{"formula": "Ca2RhPd3Ge4", "sg": "P-4m2", "xc": "r²SCAN", "remark": "doubtful: the k-mesh, or the interpolation on it, may be too coarse", "lattice constant a [Å]": 4.143, "lattice constant c [Å]": 10.70}
{"formula": "RuY3Mg7", "sg": "P6_3/mmc", "case": "substitutional Ni impurity at the Ru site, sublattice concentration 1/4", "xc": "PBEsol", "substitution energy [eV]": 0.20}
{"formula": "(110)-oriented NbLaO4 surface", "sg": "Cmc2_1", "case": "d_slab = 7.6 Å", "measured": "bulk NbLaO4 (monoclinic fergusonite, C2/c): band gap 4.35 eV (powder, UV-vis diffuse reflectance)", "xc": "r²SCAN", "calculated smallest direct gap [eV]": 4.054}
{"formula": "SnCr2MnO6", "sg": "R3", "xc": "HSE06", "calculated widest gap near the Fermi level [eV]": 3.420, "calculated gap between filled and empty levels [eV]": 3.420, "largest spin moment on one atom [μB]": 4.344}
{"formula": "VMo2", "sg": "Cmcm", "case": "(010) surface, 13.0 Å film", "xc": "GAM", "remark": "doubtful: it includes the strain energy of another functional's geometry", "surface energy [J/m2]": 3.35}
{"formula": "(100)-oriented beta-GaAgO2 surface", "case": "d_slab = 13.6 Å", "xc": "PBEsol", "electron affinity [eV]": 5.50}
{"formula": "Mg4In2N", "sg": "I41/amd", "case": "(110) surface, 4.6 Å film", "xc": "r2SCAN+rVV10", "calculated band gap [eV]": 0.00}
{"formula": "Ga7PAs6", "sg": "R3m", "case": "neutral Ga-on-As antisite defect (site 6 of 6), periodic cell with 42 atoms", "xc": "r²SCAN", "calculated gap between filled and empty levels [eV]": 0.000}
{"formula": "Nb4GeSe8", "sg": "P-1", "case": "neutral Nb vacancy defect (site 1 of 2), periodic cell with 26 atoms", "xc": "HSE12", "density of states within about 0.4 eV of the Fermi level [states/eV per atom]": 0.189}
{"formula": "Sc4GaN5", "sg": "Immm", "xc": "PBEsol", "remark": "doubtful", "static dielectric constant": 72.3}
{"formula": "TlBr2I", "sg": "P6_3/mmc", "case": "substitutional Cl impurity at the I site, sublattice concentration 1/8", "xc": "r²SCAN", "lattice constant a [Å]": 5.205, "lattice constant c [Å]": 16.22, "mean distance from the doped site to its 2 nearest neighbours [Å]": 2.437, "change in volume per atom [%]": -4.287}
{"formula": "Cd4Hg3Se2Te5", "sg": "P1", "case": "neutral Cd vacancy (site 4 of 4), 28-atom cell, from the pure elements", "xc": "rev-vdW-DF2", "formation energy [eV]": 2.22}
{"formula": "Ag4Mg6Ba", "sg": "P-6m2", "case": "substitutional Ca impurity at the Mg site (11-fold site), sublattice concentration 1/18", "xc": "r2SCAN+SOC", "density of states within about 0.4 eV of the Fermi level [states/eV per atom]": 0.511}
{"formula": "Sn3CuPd12", "sg": "P4/mmm", "case": "substitutional Bi impurity at the Sn site (site 1 of 2), sublattice concentration 1/6", "xc": "HSE06", "density of states within about 0.4 eV of the Fermi level [states/eV per atom]": 0.454}
{"formula": "HgGeO3", "sg": "R-3c", "xc": "PBEsol+D3", "formation energy [eV/atom]": -1.37}
{"formula": "(010)-oriented Bi3AsS3 surface", "sg": "P2_1/m", "case": "d_slab = 4.1 Å", "xc": "r2SCAN+D3(BJ)", "ionization potential [eV]": 5.35}